Computed values

| Compound | Symmetry | Method | Result | expt. |
|---|---|---|---|---|
| monoclinic La₃Si₂O₇Cl₃ | P2₁, monoclinic | r2SCAN shifted to the HSE06 gap | refractive index n along [010] at λ = 589 nm 1.83; refractive index n for 589 nm light polarised at 3° to the c axis 1.84; refractive index at 589 nm nearly normal to the bc plane 1.85 | - |
| rhombohedral Ca₂Pt₃O₈ | R3̄m, rhombohedral | r2SCAN shifted to the HSE06 gap | ordinary refractive index at 589 nm 2.38; nc(589 nm) 2.13 | - |
| triclinic C₂₂H₁₈N₂O₄ | P1̄, triclinic | r2SCAN+rVV10 shifted to the HSE06 gap | index of refraction at 589 nm along a principal axis tilted 26° from a 1.54; refractive index n for 589 nm light polarised at 31° to the c axis 1.98; refractive index n at 49° from [010] (λ = 589 nm) 2.18 | - |
| Ca2B8O13(OH)2 | P-1 | r2SCAN shifted to the HSE06 gap | refractive index n for 589 nm light polarised at 9° to the c axis 1.57; refractive index n for 589 nm light polarised nearly perpendicular to (010) 1.60; refractive index at 589 nm nearly normal to the bc plane 1.62 | - |
| monoclinic Pd(SO₄)₂·2H₂O | P2₁/c, monoclinic | r2SCAN+rVV10 shifted to the HSE06 gap | refractive index n along [010] at λ = 589 nm 2.14; index of refraction at 589 nm along a principal axis tilted 3° from a 2.15; refractive index at 589 nm nearly normal to the ab plane 2.43 | - |
| SrVHO2 | P4/mmm | r2SCAN shifted to the HSE06 gap | ordinary refractive index at 589 nm 2.31; nc(589 nm) 2.23 | - |
| Fe2GeO5 | Cmcm | r2SCAN+U shifted to the HSE06 gap | refractive index n along [100] at λ = 589 nm 2.17; refractive index n along [010] at λ = 589 nm 2.19; nc(589 nm) 2.13 | - |
| Nb2Rh2InBi | I-42d | r2SCAN shifted to the HSE06 gap | ordinary refractive index at 589 nm 6.71; nc(589 nm) 6.47 | - |
| MgV4Sb2(PO4)6 | C2 | r2SCAN+U shifted to the HSE06 gap | refractive index n along [010] at λ = 589 nm 1.84; index of refraction at 589 nm along a principal axis tilted 11° from a 1.86; refractive index n for 589 nm light polarised at 44° to the c axis 2.28 | - |
| orthorhombic HoTeI | Pmmn, orthorhombic | r2SCAN+rVV10 shifted to the HSE06 gap | refractive index n along [100] at λ = 589 nm 2.74; refractive index n along [010] at λ = 589 nm 2.96; nc(589 nm) 2.55 | - |
| monoclinic AcCoF₆ | C2/m, monoclinic | r2SCAN+U shifted to the HSE06 gap | refractive index n along [010] at λ = 589 nm 1.62; refractive index at 589 nm nearly normal to the ab plane 1.64; index of refraction at 589 nm along a principal axis tilted 5° from a 1.71 | - |
| C14H14Cl2Zr | C2/c | r2SCAN+rVV10 shifted to the HSE06 gap | nc(589 nm) 1.87; refractive index n along [010] at λ = 589 nm 1.92; RI (589 nm, ⊥ bc plane) 2.06 | - |
| orthorhombic CaYCuS₃ | Pnma, orthorhombic | r2SCAN shifted to the HSE06 gap | refractive index n along [100] at λ = 589 nm 2.51; refractive index n along [010] at λ = 589 nm 2.61; nc(589 nm) 2.63 | - |
| cryolite-type sodium hexafluoromanganate(III) | - | r2SCAN+U shifted to the HSE06 gap | refractive index n for 589 nm light polarised at 57° to the c axis 1.39; refractive index n along [010] at λ = 589 nm 1.45; index of refraction at 589 nm along a principal axis tilted 24° from a 1.46 | - |
| orthorhombic C₅H₅CuN₃O₅ | Pnma, orthorhombic | r2SCAN+rVV10 shifted to the HSE06 gap | refractive index n along [100] at λ = 589 nm 1.69; refractive index n along [010] at λ = 589 nm 1.73; nc(589 nm) 1.86 | - |
| rhombohedral SrNi₂(AsO₄)₂ | R3̄, rhombohedral | r2SCAN+U shifted to the HSE06 gap | ordinary refractive index at 589 nm 1.88; nc(589 nm) 1.86 | - |
| orthorhombic lanthanum dicyanamide | Cmcm, orthorhombic | r2SCAN shifted to the HSE06 gap | refractive index n along [100] at λ = 589 nm 2.21; refractive index n along [010] at λ = 589 nm 1.58; nc(589 nm) 1.62 | - |
| Sr10Cu5WMo4O30 | C2/m | r2SCAN shifted to the HSE06 gap | refractive index n along [010] at λ = 589 nm 2.14; refractive index n for 589 nm light polarised at 35° to the c axis 2.39; index of refraction at 589 nm along a principal axis tilted 46° from a 2.41 | - |
| monoclinic BaYAlS₄ | P2₁/m, monoclinic | r2SCAN+rVV10 shifted to the HSE06 gap | refractive index n along [010] at λ = 589 nm 2.33; index of refraction at 589 nm along a principal axis tilted 42° from a 2.35; refractive index n for 589 nm light polarised at 24° to the c axis 2.40 | - |
| monoclinic Pb₂BiFeO₆ | C2/m, monoclinic | r2SCAN+U shifted to the HSE06 gap | refractive index n along [010] at λ = 589 nm 2.83; refractive index n for 589 nm light polarised at 21° to the c axis 2.92; index of refraction at 589 nm along a principal axis tilted 57° from a 3.07 | - |
| KNa3U2Se6 | C2/m | r2SCAN+rVV10 shifted to the HSE06 gap | refractive index n for 589 nm light polarised at 16° to the c axis 2.21; index of refraction at 589 nm along a principal axis tilted 27° from a 2.45; refractive index n along [010] at λ = 589 nm 2.51 | - |
| monoclinic C₁₀H₂₄N₂NiO₆ | C2, monoclinic | r2SCAN+rVV10 shifted to the HSE06 gap | index of refraction at 589 nm along a principal axis tilted 24° from a 1.50; refractive index n along [010] at λ = 589 nm 1.54; refractive index n for 589 nm light polarised at 45° to the c axis 1.56 | - |
| K2Li2SeS | P4mm | r2SCAN shifted to the HSE06 gap | ordinary refractive index at 589 nm 1.99; nc(589 nm) 2.01 | - |
| monoclinic C₁₂H₈CdCl₂N₂ | C2/c, monoclinic | r2SCAN+rVV10 shifted to the HSE06 gap | refractive index n for 589 nm light polarised at 28° to the c axis 1.63; refractive index n along [010] at λ = 589 nm 2.03; index of refraction at 589 nm along a principal axis tilted 45° from a 2.27 | - |
| orthorhombic Ho₃ReO₇ | C222₁, orthorhombic | r2SCAN shifted to the HSE06 gap | refractive index n along [100] at λ = 589 nm 2.19; refractive index n along [010] at λ = 589 nm 2.32; nc(589 nm) 2.22 | - |
| α-gallia | R3̄c, rhombohedral | r2SCAN shifted to the HSE06 gap | ordinary refractive index at 589 nm 1.95; nc(589 nm) 1.93 | Ga2O3 (R-3c): refractive index 1.965 (film, in the basal plane, ellipsometry), refractive index 1.94 (film, along c, spectroscopic ellipsometry) |
| Li3RaP2 | C2/m | r2SCAN shifted to the HSE06 gap | refractive index n along [010] at λ = 589 nm 3.07; RI (589 nm, ⊥ bc plane) 3.05; nc(589 nm) 3.15 | - |
| rhombohedral BaCa(SeO₄)₂ | R3̄, rhombohedral | r2SCAN shifted to the HSE06 gap | ordinary refractive index at 589 nm 1.74; nc(589 nm) 1.72 | - |
| Sr2AgBr5 | C2/c | r2SCAN+rVV10 shifted to the HSE06 gap | index of refraction at 589 nm along a principal axis tilted 17° from a 1.95; refractive index n along [010] at λ = 589 nm 1.95; refractive index n for 589 nm light polarised at 11° to the c axis 1.97 | - |
| tetragonal Li₂Cu₂TiS₄ | I4̄2m, tetragonal | r2SCAN shifted to the HSE06 gap | ordinary refractive index at 589 nm 2.62; nc(589 nm) 2.35 | - |
| monoclinic La₂YScS₆ | P2₁/c, monoclinic | r2SCAN shifted to the HSE06 gap | refractive index at 589 nm nearly normal to the ab plane 2.61; index of refraction at 589 nm along a principal axis tilted 7° from a 2.63; refractive index n along [010] at λ = 589 nm 2.69 | - |
| monoclinic NaBaPS₄ | P2₁/m, monoclinic | r2SCAN+rVV10 shifted to the HSE06 gap | refractive index n for 589 nm light polarised at 40° to the c axis 2.09; refractive index n along [010] at λ = 589 nm 2.12; index of refraction at 589 nm along a principal axis tilted 27° from a 2.14 | - |